Simulation summary

crystal; space group; case; functional; remark; result; measured
PbGe7; P3m1; -1% uniaxial strain along [0001]; AM05+SOC; -; DOS near E_F (about ±0.2 eV) 0.138 states/eV per atom; -
ScSb3Se2Te4; Pm; -; PET-OMat-S+D3(BJ) (machine-learned potential); -; frequency of the lowest Γ-point optical mode (negative values denote imaginary frequencies) 44.69 1/cm; -
CuGe2Sn3O6; P4mm; -; rev-vdW-DF2; -; calculated E_g 0.0 eV; -
titanium orthosilicate; Cmmm; +1.5% isotropic strain within the (001) plane; PET-MAD-S 1.6 (machine-learned potential); -; volume per atom 9 Å³/atom; -
Cu6SbAsS8; Pm; +1.2% isotropic strain within the (100) plane; DFT-PBE; -; "unit cell dimension a 6.209 Å; unit-cell parameter b 7.647 Å; unit-cell parameter c 6.627 Å; ρ 4.403 g/cm³; ⟨d_NN⟩ 2.319 Å; minimum first-shell distance around Cu 2.298 Å"; -
2H-tin disulfide; -; +1.6% isotropic strain within the (0001) plane; PBE+D3(BJ); -; volume per atom 23 Å³/atom; -
Cd2BaCSe; P3m1; -1% isotropic strain within the (0001) plane; DFT (LDA); -; volume per atom 22 Å³/atom; -
MoW2O9; P4/mmm; -; PET-OMat-S (machine-learned potential); without LO-TO splitting; top zone-centre optical mode 945 1/cm; -
MnPtSb; F-43m; -; CHGNet 0.3.0 (machine-learned potential); -; volume per atom 20 Å³/atom; volume = 19.96 Å³/atom (diffraction)
Mn2Bi2O3Se2; I4/mmm; [100] axis strained uniaxially by +2%; DFT-PBE; not the ground state; "DOS near E_F (about ±0.2 eV) 0.322 states/eV per atom; spin polarization near E_F 0.87 %; largest local spin magnetic moment μ_spin 3.534 Bohr magnetons; E_strain 1.910 meV/atom; uniaxial stress σ (positive in tension) 1.783 GPa"; -
B1 yttrium antimonide; -; -; DFT-PBE; -; bulk elastic modulus 61 GPa; bulk modulus = 58 GPa (synchrotron powder X-ray diffraction under pressure)
wurtzite Si0.5Ge0.5; P6_3mc; [11-20] axis strained uniaxially by +2.4%; DFT-PBEsol; -; avg. transverse strain ε_T -0.453 %; -